Simulation summary

Task: estimate the r²SCAN+rVV10 result for Sr$_2$AcPaP$_4$ (space group P2/m, no. 10).
Answer: average volume per atom 27.9 Å^3/atom

In the lab, Sr(IO3)2 (P-1) shows a volume of 16.06 Å³/atom (296 K, diffraction).
Q: What does r2SCAN give for Sr(IO3)2 (space group P-1)?
A: The average volume per atom is 16.1 Å^3/atom.

Task: estimate the r²SCAN+U result for CuHgPu$_2$O$_8$ (space group P2/m, no. 10).
Answer: average volume per atom 13.6 Å^3/atom

Task: estimate the r2SCAN result for Mn2Fe4Al2C (space group P4/mmm).
Answer: average volume per atom 11.9 Å^3/atom

Task: estimate the r2SCAN result for LaYInAl (space group P4mm).
Answer: average volume per atom 27.1 Å^3/atom

Q: What does r2SCAN give for ScPS (space group P4/nmm, no. 129)?
A: The average volume per atom is 16.6 Å^3/atom.

Task: estimate the r2SCAN result for MgRh$_4$Ga$_3$ (space group R$\bar{3}$m, no. 166).
Answer: average volume per atom 13.7 Å^3/atom

Task: estimate the r2SCAN result for CePtZn (space group Pnma).
Answer: average volume per atom 20.6 Å^3/atom

Task: estimate the r²SCAN+rVV10 result for LiSr$_2$YTe$_4$ (space group P2/m, no. 10).
Answer: average volume per atom 32.7 Å^3/atom

In the lab, Na3Cu(NO3)(P2O7)·3H2O (P21/m) shows a volume of 10.88 Å³/atom (150 K, diffraction).
Q: What does r²SCAN+U give for Na$_3$Cu(NO$_3$)(P$_2$O$_7$)·3H$_2$O (space group P2$_1$/m, no. 11)?
A: The average volume per atom is 10.8 Å^3/atom.

Q: What does r2SCAN give for Cr$_2$Cu$_3$Sb$_4$ (space group P6$_3$/mmc, no. 194)?
A: The average volume per atom is 18.5 Å^3/atom.

Task: estimate the r²SCAN+rVV10 result for Tl$_6$O$_2$Se (space group P31m, no. 157).
Answer: average volume per atom 25.6 Å^3/atom

Q: What does r2SCAN give for Sr$_2$RuPdN (space group P4/mmm, no. 123)?
A: The average volume per atom is 21.4 Å^3/atom.

Task: estimate the r2SCAN result for La$_3$AgGa$_3$ (space group C2/m, no. 12).
Answer: average volume per atom 26.3 Å^3/atom

Task: estimate the r2SCAN result for Na3TeO3F3 (space group R3).
Answer: average volume per atom 13.3 Å^3/atom

Task: estimate the r2SCAN result for Sr$_2$BiGaO$_6$ (space group P2$_1$/c, no. 14).
Answer: average volume per atom 13.0 Å^3/atom

Task: estimate the r²SCAN+rVV10 result for Cs$_3$RbAu$_6$S$_5$ (space group P31m, no. 157).
Answer: average volume per atom 31.0 Å^3/atom

Measurements on ScVO4 (I41/amd) find a volume of 11.72 Å³/atom (diffraction).
Q: What does r2SCAN give for scandium orthovanadate (space group C2/m, no. 12)?
A: The average volume per atom is 12.7 Å^3/atom.

Task: estimate the r²SCAN+U result for Rb$_4$LiPu$_3$O$_{12}$ (space group I4/m, no. 87).
Answer: average volume per atom 15.9 Å^3/atom

Task: estimate the r2SCAN result for TaWIr$_6$ (space group P4/mmm, no. 123).
Answer: average volume per atom 14.7 Å^3/atom

Q: What does r2SCAN give for LiInGe$_2$O$_6$ (space group C2/c, no. 15)?
A: The average volume per atom is 12.1 Å^3/atom.

Task: estimate the r2SCAN result for Ca$_5$Ag$_2$Zn (space group I4/mcm, no. 140).
Answer: average volume per atom 29.6 Å^3/atom

Task: estimate the r2SCAN result for Mn$_2$Pd$_9$Ag (space group P4/mmm, no. 123).
Answer: average volume per atom 15.1 Å^3/atom

Q: What does r2SCAN give for YCoNi (space group P$\bar{6}$m2, no. 187)?
A: The average volume per atom is 17.2 Å^3/atom.